Computed values

Calculations on the (001) face of rock-salt zinc(II) oxide (4.3 Å film) with PBEsol+D3 yield an ionization energy of 4.97 eV. Experimentally, ZnO (P63mc) has an ionisation energy of 7.7 eV (hole-blocking layer, quoted as HOMO level).
With PBEsol, we obtain for the (11-20) surface of GaAlNAs (R3m) (3.6 Å film) an ionization energy of 5.64 eV.
Calculations on the (100) face of Al2AsGaSb2 (Imm2) (8.6 Å film) with r2SCAN+D3(BJ) yield an ionization energy of 5.19 eV.
With PBE+D3, we obtain for the (110) face of 3C-aluminum nitride (7.7 Å film) an ionization energy of 5.53 eV. Experiment gives AlN (P63mc) an ionisation energy of 9.5 eV (air-exposed epitaxial film, unchanged after sputter and anneal, synchrotron ARUPS).
With LDA, we obtain for the (010) face of GeN4Si2 (P21/m) (5.9 Å film) an ionization energy of 6.33 eV.
With PBEsol, we obtain for the (010) face of ordered Ge0.5Sn0.5O2 (Cmmm) (10.0 Å film) an ionization energy of 7.23 eV.
Calculations on the (101) face of zirconium oxide (ZrO2) (P42/nmc) (14.7 Å film) with r²SCAN yield an ionization energy of 7.05 eV.
With HSE03, we obtain for the (100) face of Hg2MgS2Se (I-4m2) (8.4 Å film) an ionization energy of 6.07 eV.
Calculations on the (001) face of rock-salt scandium mononitride (6.8 Å film) with LDA yield an ionization energy of 3.93 eV.
Calculations on an atomically thin sheet of HfSSe (P3m1) (5 layers) with PBE0@PBE (remark: doubtful: the k-mesh, or the interpolation on it, may be too coarse) yield an ionization energy of 6.39 eV.
With PBE+rVV10L, we obtain for the (001) face of pyrite-type CdS2 (12.6 Å film) an ionization energy of 5.01 eV.
With PBEsol, we obtain for the (001) face of rock-salt lithium fluoride (16.0 Å film) an ionization energy of 7.67 eV. In experiments on LiF (Fm-3m), the ionisation energy is 12 eV (approximate value, top of F 2p valence band).
With PBE, we obtain for an atomically thin sheet of HfS4Se4Sn3 (Pm) (2 layers) (remark: doubtful) an ionization energy of 5.83 eV.
Calculations on the (10-10) face of 4H-silicon carbide (10.7 Å film, hydrogen-capped) with PBE+D3 yield an ionization energy of 4.99 eV.
With HSE06, we obtain for the (11-20) surface of In2GaPAs2 (P3m1) (8.4 Å film) an ionization energy of 5.45 eV.
With HSE06, we obtain for a sheet of Bi3SbTe6 (Cm) (2 layers) an ionization energy of 5.10 eV.
With HSE06@PBE, we obtain for the (010) surface of Ge5Si (Imm2) (18.0 Å film, hydrogen-capped) an ionization energy of 4.63 eV.
With PBEsol, we obtain for the (010) face of C3GeSi4 (Cm) (6.4 Å film) an ionization energy of 4.92 eV.
With r²SCAN, we obtain for the (10-10) face of aluminum indium oxide (AlInO3) (P63/mmc) (5.6 Å film) an ionization energy of 6.22 eV.
Calculations on the (100) face of strontium scandium vanadium oxide (Sr2ScVO6) (I4/m) (5.5 Å film) with LDA yield an ionization energy of 5.64 eV.
Calculations on the (001) face of orthorhombic perovskite strontium zirconium oxide (Pnma) (11.5 Å film) with PBE yield an ionization energy of 5.44 eV.
With PBE+D3(BJ), we obtain for the (0001) face of β-tin(IV) nitride (5.2 Å film) an ionization energy of 5.59 eV. Measurements on Sn3N4 (Fd-3m) find an ionisation energy of 5.9 eV (film).
Calculations on the (11-20) face of ordered MgS0.5Se0.5 (R-3m) (9.4 Å film) with PBEsol yield an ionization energy of 4.86 eV.
With PW91, we obtain for an atomically thin sheet of ordered BiSbSe1.5Te1.5 an ionization energy of 5.54 eV.